DFT results

## WGeSi(110) surface (space group I4mm), d_slab = 4.6 Å
DFT (PBEsol) results
remark: doubtful
density of states within about 0.2 eV of the Fermi energy: 0.879 states/eV per atom

## In₄PAs₂Sb (space group Pmm2)
DFT (PBE) results
remark: doubtful
G_VRH: 24.54 GPa
VRH Young's modulus: 62.68 GPa
Poisson's ratio (Voigt–Reuss–Hill average): 0.277
empirical Vickers hardness estimate: 3.705 GPa
longitudinal acoustic velocity (polycrystalline average): 3.912 km/s
transverse sound velocity vt of the polycrystalline aggregate: 2.171 km/s

## VSSe (space group P3m1), 2D slab, 2 layers thick
PBE+D3(BJ) results
density of states within about 0.2 eV of the Fermi energy: 0.762 states/eV per atom

## Sn₃S₅Se (space group Cm), 2D slab, 1L
DFT-LDA results
remark: doubtful
ionization energy: 6.33 eV

## ordered Ta₀.₅Nb₀.₅C (space group P6̄m2)
MACE-MPA-0 (machine-learned potential) results
B0: 304 GPa

## cubic Laves phase HfZn₂, Zr incorporated on the Hf sublattice, substitution level 1/8
PW91 results
remark: doubtful
density of states within about 0.4 eV of the Fermi energy: 0.895 states/eV per atom

## CuInS₂ (space group Ama2)
DFT (PBEsol) results
ΔEf: -0.48 eV atom⁻¹
measured: CuInS2 (I-42d): formation enthalpy -222 kJ/mol (give or take 0.034, from 902 to 1,110 K, by Knudsen-cell mass spectrometry)

## MgFeB4 (space group P6/mmm), Li substituting for Mg, 1 in 4
DFT (PBE) results
density of states within about 0.4 eV of the Fermi energy: 0.450 states/eV per atom
near-EF spin polarization: -21.24 %
total magnetization of the cell: 8.723 μB
largest local spin magnetic moment μ_spin: 2.115 μB

## ordered Cd₀.₅Zn₀.₅Cl₂ (space group P2/m), 2D slab, 3 layers thick
DFT (PBE) results
EA: 3.98 eV

## zinc-blende AlP (space group F-43m)
DFT (PBE) results
volume per atom: 20.9 Å3/atom

## ordered Sc₀.₅Al₀.₅N(112̄0) surface (space group P3m1), d_slab = 5.0 Å
DFT-LDA results
ionization energy: 4.52 eV

## ErVO₄ (space group I4₁/amd)
r2SCAN meta-GGA results
computed electronic band gap: 0.00 eV

## Sb₂Se₃ (space group Pnma), 2D slab, 1L
r2SCAN0 results
EA: 3.87 eV
measured: Sb2Se3 (Pnma): electron affinity 4.15 eV

## CdCl2-type CdBr₂, neutral Cd vacancy, 36-atom supercell, Br-rich conditions
PBE+D3(BJ) results
formation energy E_f: 1.39 eV

## InGaAl₂AsSb₃ (space group Pm)
DFT (PBEsol) results
G_VRH: 26.96 GPa
VRH Young's modulus: 69.10 GPa
maximum phonon frequency at Γ (simulation cell): 319.4 cm^-1
energy relative to the composition-weighted average of Ga₂Al₂AsSb₃ and In₂Al₂AsSb₃ in their Pm forms: 4.488 meV/atom
Poisson's ratio (Voigt–Reuss–Hill average): 0.281
empirical Vickers hardness estimate: 4.071 GPa

## Sb₂SSeTe, neutral Se vacancy in a sheet, 35-atom supercell
DFT (PBEsol) results
remark: doubtful
EA: 5.01 eV

## LiZnP (space group F4̄3m)
DFT (PBEsol) results
linear birefringence (e-ray index minus o-ray index): 0.000

## dhcp Al(0001) surface, d_slab = 11.6 Å
r2SCAN meta-GGA results
mean distance to the closest neighbouring atom: 2.822 Å
separation of the film's two opposite outermost atomic planes: 9.409 Å
separation of the closest pair of atoms: 2.822 Å

## NaTl-type LiZn(111) surface (space group Fd3̄m), d_slab = 14.0 Å
DFT-LDA results
workfunction: 3.08 eV

## GeSc₂TiO₆ (space group R3)
DFT-LDA results
computed electronic band gap: 1.62 eV

## NiSi3P4 (space group I-42m), neutral Ni-on-P antisite, 32-atom cell
DFT (PBEsol) results
remark: doubtful
total magnetization of the cell: 0.324 μB
largest local spin magnetic moment μ_spin: 0.103 μB

## rhombohedral CsGeCl3 (space group R3m)
DFT (PBE) results
volume per atom: 33.7 Å3/atom

## RuAl₂Co (space group Fm3̄m)
DFT (PBE) results
density of states within about 0.2 eV of the Fermi energy: 0.509 states/eV per atom
mean carrier speed at the Fermi energy: 4.720 10⁵ m/s

## Sn₄Ge₇Si (space group P3m1), neutral antisite Sn on the Ge sublattice (site 1 of 7), 36-atom supercell
DFT-LDA results
density of states within about 0.4 eV of the Fermi energy: 0.157 states/eV per atom

## BiSbSeTe2 (space group R3m)
PET-OMAD-S+D3(BJ) (machine-learned potential) results
volume per atom: 28.9 Å3/atom

## L12-ordered Fe₃Pt(111) surface, d_slab = 4.2 Å
DFT (PBE) results
density of states within about 0.2 eV of the Fermi energy: 1.148 states/eV per atom
largest local spin magnetic moment μ_spin: 2.983 μB

## CdMnTe2 (space group P-3m1), (11-20) surface, 4.1 Å film
revPBE results
remark: doubtful: it includes the strain energy of another functional's geometry
E_surf: -0.07 J/m²

## rutile VO₂(100) surface, d_slab = 11.3 Å
DFT (PBE) results
workfunction: 5.60 eV
measured: VO2 (P21/c): work function 4.81 eV

## SrCd3F8 (space group Pm-3m)
DFT (PBEsol) results
ΔEf: -2.60 eV atom⁻¹

## L10 PtZn, Pd incorporated on the Pt sublattice, with 25% palladium
DFT (PBEsol) results
density of states within about 0.4 eV of the Fermi energy: 0.203 states/eV per atom

## Ni3Al5 (space group C2/m), Cd substituting for Al (next to 7 Al and 5 Ni), 1 in 20
r2SCAN meta-GGA results
substitution energy: 1.28 eV

## PtPdNi₂(110) surface (space group Pmmm), d_slab = 6.5 Å
EAM (force field) results
E_surf: 1.96 J/m²